Calculated properties

Y2Sc2BiS3 in #65
functional: PET-MAD-S 1.6 (machine-learned potential)
atomic volume: 21.8 A^3/atom

LiHfIrSn in #216
functional: GGA-PBEsol
theoretical minimum direct energy gap: 2.240 eV

oxammite (C2H10N2O5), +2.4% biaxial strain in the (100) plane, other dimensions held
functional: SevenNet-0+D3(BJ) (machine-learned potential)
E_strain: 2.051 meV per atom
mean in-plane stress (negative in compression): 1.600 GPa

AuCu in #221, +2.4% biaxial strain in the (001) plane, other dimensions held
functional: AM05
electronic density of states near the Fermi level (within about 0.2 eV): 0.306 states/eV per atom
average band velocity magnitude at E_F: 10.79 10⁵ m/s
E_strain: 15.76 meV per atom
mean in-plane stress (negative in compression): 6.839 GPa

TiNi3 in #194
functional: MEAM (force field)
atomic volume: 12.1 A^3/atom

Sc2Ag in #139
functional: GGA-PBEsol
ΔH_f: -0.15 eV/atom

rhombohedral Sb2Te3 in R-3m, +1.2% shear strain between [11-20] and [1-100]
functional: HSE06+D3
theoretical E_gap: 0.36 eV
measured: unstrained Sb2Te3 (rhombohedral, R-3m): band gap = 0.3 eV

NbRuCoPt in Pmmm
functional: WC
theoretical E_gap: 0.00 eV

Sc4WMn5 in #123
functional: GGA-PBEsol
theoretical E_gap: 0.00 eV

CsInVCl6 in #149, spins parallel
functional: LDA+U
total magnetic moment per atom: 0.33 μ_B/atom

MgHfPtZn in #131, +2.4% biaxial strain in the (001) plane
functional: PET-OMAD-S (machine-learned potential)
E_strain: 6.757 meV per atom
mean in-plane stress (negative in compression): 2.727 GPa

MoIr2Co in Ama2, +2% uniaxial strain along [100]
functional: GGA-PBEsol
total magnetic moment per atom: 0.09 μ_B/atom

Cd2AuZn3 in #166, -1% biaxial strain in the (0001) plane
functional: r²SCAN
remark: doubtful
E_strain: 1.684 meV per atom

Cd4SeSPo2 in Ama2
functional: HSE
atomic volume: 32.4 A^3/atom

C4Cl3CoO4Si in R3
functional: rVV10
atomic volume: 18.7 A^3/atom

C7BrF4N in #33, at 3 GPa
functional: HSE06+D3
lattice parameter a: 13.44 angstrom
cell parameter along the b axis: 8.011 angstrom
cell parameter along the c axis: 5.941 angstrom
mass per unit volume: 2.639 g/cm^3
mean nearest-neighbor separation: 1.349 angstrom
shortest Br–neighbor distance in the first coordination shell: 1.845 angstrom
measured: C7BrF4N (Pna21): a = 14.674, b = 8.28, c = 6.137 Å (180 K, X-ray diffraction, on the paper's own axes)